DFT results

We ran PBEsol on the HfSiO4 (110) surface (I41/amd) (7.0 Å thick layer) and found that its VBM depth below vacuum is 7.87 eV. When Y3PtIn3Sn2 (P-62m) is calculated with r2SCAN+D3(BJ)-ATM, the computed electronic band gap is 0.00 eV. We ran MS-B86bl on S substituting for Se in Ba2SeTe (Pmmn) (1 in 8) (remark: doubtful: it includes the strain energy of another functional's geometry) and found that its energy of substitution is 0.06 eV. We ran HSE12s on the Cu3Al (10-10) surface (P63/mmc) (8.9 Å thick layer) and found that its computed electronic band gap is 0.00 eV. When the WRh4Pt4 (100) surface (I4/mmm) (8.2 Å thick layer) is calculated with r2SCAN, the E_surf is 2.54 J/m2. When the Y2Rh2Zn (100) surface (C2/c) (4.8 Å thick layer) is calculated with HSE06, the density of states within about 0.2 eV of the Fermi energy is 0.538 states/eV per atom. We ran PBEsol on Ti4In3 (P63/m) (remark: without LO-TO splitting) and found that its highest optical phonon frequency at Γ is 253 cm^-1. When CrMnRuAs (F-43m) is calculated with BEEF-vdW (remark: doubtful: it includes the strain energy of another functional's geometry), the E_f is 0.17 eV/atom. Experiment gives Ga2O3 (C2/m) an electron affinity of 4 eV (single crystal, (100) face, photoemission spectroscopy). We ran HSE06 on the Rh2O3(II)-type Ga2O3 (100) surface (14.7 Å thick layer) and found that its CBM depth below vacuum is 3.45 eV. When HfZr7O4 (Cm) is calculated with r2SCAN, the bulk elastic modulus is 167 GPa. When Ga substituting for Sn in ZrSnS3Se (Imm2) (1 in 4) is calculated with PBEsol, the energy of substitution is 0.18 eV. We ran GAM on the Y6AsSe5 (010) surface (C2/m) (18.1 Å thick layer) and found that its work function is 2.87 eV. We ran r2SCAN on a neutral Cu antisite on the Ag site in AgCu2I4 (I-4) (cell size N_atoms = 35) and found that its density of states within about 0.4 eV of the Fermi energy is 0.767 states/eV per atom. When a (010) film of MnFe6Al5 (about 12 Å thick ({110} on the underlying cubic axes), with Ga for the outermost Al) is calculated with LDA, the computed electronic band gap is 0.00 eV. We ran r2SCAN on W replacing Zr (12-fold site) in Zr3Cu4Si4 (C2/m) (1/9 substitution) and found that its energy of substitution is 2.84 eV. Experimentally, Mo2SeS3 (alloy, P63/mmc) has an optical gap of 1.79 eV (1 layer, photoluminescence). We ran rev-vdW-DF2 on a nanosheet of Mo2SeS3 (Pm) (N = 2 layers) and found that its computed electronic band gap is 1.07 eV. When a neutral Li vacancy (next to 3 Sb) in Li6AsSb (P-6m2) (24-atom cell) is calculated with r2SCAN, the computed largest E_g near the Fermi energy is 0.473 eV and the computed energy gap between occupied and unoccupied states is 0.000 eV. We ran PBEsol on TeSe3O8 (C2) and found that its E_f is -0.82 eV/atom. When In replacing Mo in Chevrel-phase Mo3S4 (1/12 substitution) is calculated with r2SCAN, the computed energy gap between occupied and unoccupied states is 0.000 eV. We ran rMS-RPBEl on the AuHf (001) surface (P4/nmm) (6.3 Å thick layer) and found that its work function is 4.10 eV. We ran PBEsol on Al replacing Zn (next to 2 Ni and 7 Zn) in NiZn6 (Cmcm) (1/24 substitution) and found that its energy of substitution is -0.38 eV. When Ta4TiV3Fe4 (P2/m) is calculated with r2SCAN, the E_f is -0.05 eV/atom. We ran MS1 on CsNa2H2F (Immm) and found that its harmonic average of the effective mass of holes over crystal directions is 1.135 m0. We ran r2SCAN+rVV10 on a sheet of Hf3Ta2S2Se8 (Cm) (1 layer) and found that its work function is 5.35 eV.